Simulation summary

crystal & space group & system & lab value & functional & remark & result \\
\hline
Li2HfBr6 & P-31m & - & - & HSE06+D3(BJ) & - & theoretical width of the largest electronic gap close to E$_F$ 4.293 eV; theoretical gap between the highest occupied and lowest unoccupied levels 4.293 eV \\
CuC2N3 & Cmcm & Pt substituting for Cu, 1 in 6 & - & HSE06+D3(BJ) & - & theoretical width of the largest electronic gap close to E$_F$ 1.494 eV; theoretical gap between the highest occupied and lowest unoccupied levels 0.000 eV \\
Ga$_2$GeO$_5$ & Pnnm & sulfur substitutional on oxygen (site 2 of 4), sublattice concentration 1/20 & - & B3LYP & - & theoretical width of the largest electronic gap close to E$_F$ 3.982 eV; theoretical gap between the highest occupied and lowest unoccupied levels 3.982 eV \\
Pb$_5$SnS$_3$Se$_3$ & P3m1 & - & - & rev-vdW-DF2 & - & theoretical width of the largest electronic gap close to E$_F$ 0.227 eV; theoretical gap between the highest occupied and lowest unoccupied levels 0.227 eV \\
CdRh2O4 & I41/amd & - & - & GW (G₀W₀@HSE06) & - & theoretical width of the largest electronic gap close to E$_F$ 2.671 eV; theoretical gap between the highest occupied and lowest unoccupied levels 2.671 eV \\
Al6N2P3As & Cm & Ga substituting for Al (site 6 of 6), 1 in 18 & - & RS-DDH & - & theoretical width of the largest electronic gap close to E$_F$ 1.375 eV; theoretical gap between the highest occupied and lowest unoccupied levels 1.375 eV \\
barium sulphate & Pnma & - & - & DD-PBE0 & - & theoretical width of the largest electronic gap close to E$_F$ 10.07 eV; theoretical gap between the highest occupied and lowest unoccupied levels 10.07 eV \\
Ba3Ti2MnO9 & P-3m1 & neutral Ti-on-Ba antisite (site 1 of 2), 45-atom cell & - & r2SCAN+rVV10 & doubtful: the moment doesn't fit the electron count, so bands are partly filled on this k-mesh & theoretical width of the largest electronic gap close to E$_F$ 1.820 eV; theoretical gap between the highest occupied and lowest unoccupied levels 0.000 eV \\
UPb$_2$TeO$_8$ & P2$_1$/c & neutral tellurium-on-lead antisite, 24-atom supercell & - & HSE06 & - & theoretical width of the largest electronic gap close to E$_F$ 1.668 eV; theoretical gap between the highest occupied and lowest unoccupied levels 1.601 eV \\
Ba$_2$RuInO$_6$ & Fm$\bar{3}$m & cadmium substitutional on indium, sublattice concentration 1/4 & - & r2SCAN & not the ground state & theoretical width of the largest electronic gap close to E$_F$ 0.879 eV; theoretical gap between the highest occupied and lowest unoccupied levels 0.000 eV \\
TlCr5Se8 & C2/m & neutral Tl interstitial, 28-atom cell & - & SCAN+rVV10 & - & theoretical width of the largest electronic gap close to E$_F$ 0.539 eV; theoretical gap between the highest occupied and lowest unoccupied levels 0.000 eV \\
InCuFe$_2$Se$_4$ & I$\bar{4}$2m & cadmium substitutional on indium, sublattice concentration 1/4 & - & PBEsol & - & theoretical width of the largest electronic gap close to E$_F$ 0.297 eV; theoretical gap between the highest occupied and lowest unoccupied levels 0.000 eV \\
AgS$_2$ & Cc & - & - & SCAN0 & - & theoretical width of the largest electronic gap close to E$_F$ 3.507 eV; theoretical gap between the highest occupied and lowest unoccupied levels 3.507 eV \\
Ga$_3$AlP$_2$Sb$_2$ & Pm & magnesium substitutional on gallium (site 3 of 3), sublattice concentration 1/12 & - & HSE06 & - & theoretical width of the largest electronic gap close to E$_F$ 0.501 eV; theoretical gap between the highest occupied and lowest unoccupied levels 0.000 eV \\
Rb$_2$PbTe$_2$ & Ibam & neutral missing rubidium atom, 30-atom supercell & - & DD-PBE0 & doubtful: the k-mesh, or the interpolation on it, may be too coarse & theoretical width of the largest electronic gap close to E$_F$ 1.693 eV; theoretical gap between the highest occupied and lowest unoccupied levels 0.639 eV \\
InPb$_2$I$_5$ & Fmmm & - & - & MN15 & - & theoretical width of the largest electronic gap close to E$_F$ 3.966 eV; theoretical gap between the highest occupied and lowest unoccupied levels 3.966 eV \\
KC$_2$N$_2$I & C2/m & - & - & AM05 & - & theoretical width of the largest electronic gap close to E$_F$ 4.468 eV; theoretical gap between the highest occupied and lowest unoccupied levels 4.468 eV \\
ordered In$_{0.25}$Al$_{0.75}$P & Pc & lead substitutional on indium, sublattice concentration 1/4 & - & HSE06 & - & theoretical width of the largest electronic gap close to E$_F$ 1.039 eV; theoretical gap between the highest occupied and lowest unoccupied levels 0.000 eV \\
Ga$_3$PSb$_2$ & R3 & - & - & HSE06 & - & theoretical width of the largest electronic gap close to E$_F$ 0.302 eV; theoretical gap between the highest occupied and lowest unoccupied levels 0.302 eV \\
Ti$_2$N$_2$O & P1 & neutral missing oxygen atom (site 1 of 3), 30-atom supercell & - & r2SCANh & - & theoretical width of the largest electronic gap close to E$_F$ 1.289 eV; theoretical gap between the highest occupied and lowest unoccupied levels 0.542 eV \\
scandium orthoaluminate perovskite & - & cadmium substitutional on scandium, sublattice concentration 1/8 & - & DD-r2SCANH & - & theoretical width of the largest electronic gap close to E$_F$ 6.085 eV; theoretical gap between the highest occupied and lowest unoccupied levels 1.084 eV; net magnetic moment of the simulation cell (spin only) 1 Bohr magnetons; maximum atom-resolved spin moment 0.375 Bohr magnetons \\
In4AlAsSb4 & P1 & - & - & HSE06 & - & theoretical width of the largest electronic gap close to E$_F$ 0.479 eV; theoretical gap between the highest occupied and lowest unoccupied levels 0.479 eV \\
silicon(IV) oxide & C2/c & rhenium substitutional on silicon (site 1 of 2), sublattice concentration 1/18 & undoped SiO2 (phase not stated): band gap 9.1 eV (298 K) & HSE06 & - & theoretical width of the largest electronic gap close to E$_F$ 3.115 eV; theoretical gap between the highest occupied and lowest unoccupied levels 2.655 eV; net magnetic moment of the simulation cell (spin only) 1 Bohr magnetons; maximum atom-resolved spin moment 0.526 Bohr magnetons \\
Cs$_2$Li$_2$TiO$_4$ & P$\bar{1}$ & - & - & r2SCAN+rVV10 & - & theoretical width of the largest electronic gap close to E$_F$ 4.638 eV; theoretical gap between the highest occupied and lowest unoccupied levels 4.638 eV \\
YTlP$_2$Se$_6$ & P2$_1$ & neutral phosphorus-on-selenium antisite (site 6 of 6), 40-atom supercell & - & HSE06 & - & theoretical width of the largest electronic gap close to E$_F$ 2.144 eV; theoretical gap between the highest occupied and lowest unoccupied levels 0.000 eV \\
chalcopyrite ZnGeAs2 & I-42d & - & band gap 1.16 eV (thermal gap, extrapolated to 0 K, conductivity) & DD-PBE0 & - & theoretical width of the largest electronic gap close to E$_F$ 0.574 eV; theoretical gap between the highest occupied and lowest unoccupied levels 0.574 eV \\
γ-Ba$_4$Ta$_2$O$_9$ & P6$_3$/m & calcium substitutional on tantalum, sublattice concentration 1/4 & - & WC & - & theoretical width of the largest electronic gap close to E$_F$ 2.615 eV; theoretical gap between the highest occupied and lowest unoccupied levels 0.247 eV \\
barium zinc oxysulfide & P3m1 & nitrogen substitutional on oxygen, sublattice concentration 1/9 & undoped BaZnOS (Cmcm): optical gap 3.9 eV (give or take 0.3, at an unstated temperature, by diffuse-reflectance spectroscopy) & HSE06 & doubtful: the run may have ended in a false, metastable or unconverged electronic or spin state & theoretical width of the largest electronic gap close to E$_F$ 0.980 eV \\
Cd3Zn4Te7 & R3m & In substituting for Cd (site 2 of 3), 1 in 9 & - & HSE06 & - & theoretical width of the largest electronic gap close to E$_F$ 1.278 eV; theoretical gap between the highest occupied and lowest unoccupied levels 0.000 eV \\
KNa$_2$LaCl$_6$ & R3 & magnesium substitutional on sodium (site 1 of 2), sublattice concentration 1/6 & - & PBEsol & doubtful: the moment doesn't fit the electron count, so bands are partly filled on this k-mesh & theoretical width of the largest electronic gap close to E$_F$ 4.661 eV; theoretical gap between the highest occupied and lowest unoccupied levels 0.000 eV \\
ordered Mg$_{0.875}$Zn$_{0.125}$O & Cm & - & - & PBEsol & - & theoretical width of the largest electronic gap close to E$_F$ 2.803 eV; theoretical gap between the highest occupied and lowest unoccupied levels 2.803 eV \\
TmAl3B4O12 & R32 & - & - & HISS & doubtful & theoretical width of the largest electronic gap close to E$_F$ 5.729 eV \\